| formula | space group | case | functional | result | experiment |
|---|---|---|---|---|---|
| PbRu2O6 | #162 | - | HSE06 | theoretical band gap 1.51 eV | - |
| Ba3Sb2P4 | #14 | - | r2SCAN | mean atomic volume 31.1 Å^3/atom | - |
| TlAsO3 | #4 | - | AFQMC on cohesion (with the RPA's size correction) | AFQMC cohesive energy 3.96 eV per atom; correlation share of E_coh 55 % | - |
| manganese(II) oxide | #136 | - | r²SCAN+U | density ρ 4.23 g/cm3; E_hull (compound itself excluded from the hull) 36 meV per atom | MnO (Fm-3m): density 5.37 g/cm³ (296 K) |
| MgZnTe2 | #122 | - | r2SCAN | net magnetization 0.00 μ_B/atom | - |
| CaMn2GeN4 | #121 | - | r2SCAN | theoretical Eg^dir 0.67 eV | - |
| WMo2N3 | #8 | - | r2SCAN | density ρ 10.56 g/cm3; E_hull (compound itself excluded from the hull) 12 meV per atom; cohesive energy (E_coh) 6.12 eV per atom; DOS at the Fermi level 0.18 per eV per atom | - |
| Si3As2Se3 | P-4 | - | r²SCAN+rVV10 | density ρ 4.25 g/cm3; E_hull (compound itself excluded from the hull) 59 meV per atom; cohesive energy (E_coh) 3.86 eV per atom | - |
| MgNiFe2Mo2O8 | #12 | - | r²SCAN+U, by a search for non-collinear orders | net moment μ_net with unconstrained spin directions 4.32 μB per formula unit | - |
| KBa2RuNb2O9 | #10 | double counting: following, bands: pbesol, kelvin: 600 | PBEsol+DMFT at 600 K | smaller of the magnetic-ion shares of the valence and conduction band edge states in DMFT, taken as 0 when no gap exists or a wide band sets it 0.00 % | - |
| NaCr5C9Se8 | C2/m | (001) surface | PBEsol | E_surf 0.04 J m-2 | - |
| FeScGaIrO6 | #157 | - | r²SCAN, by a search for non-collinear orders | net moment μ_net with unconstrained spin directions 0.00 μB per formula unit | - |
| ZnWN2 | #194 | - | r2SCAN | mean atomic volume 9.8 Å^3/atom | - |
| CsFeO2 | #15 | - | r²SCAN+U | maximum local moment m_max 3.63 Bohr magnetons; saturation magnetization 0.00 T; energy of the lowest non-ferromagnetic order relative to the ferromagnetic state -176 meV per magnetic atom | CsFeO2 (Pbca): ordered moment 3.9 μB (for Fe, neutron powder diffraction) |
| BaMo2O6 | #19 | - | r2SCAN | theoretical band gap 0.63 eV | - |
| NiCu6Sn | #59 | - | r2SCAN | mean atomic volume 12.4 Å^3/atom | - |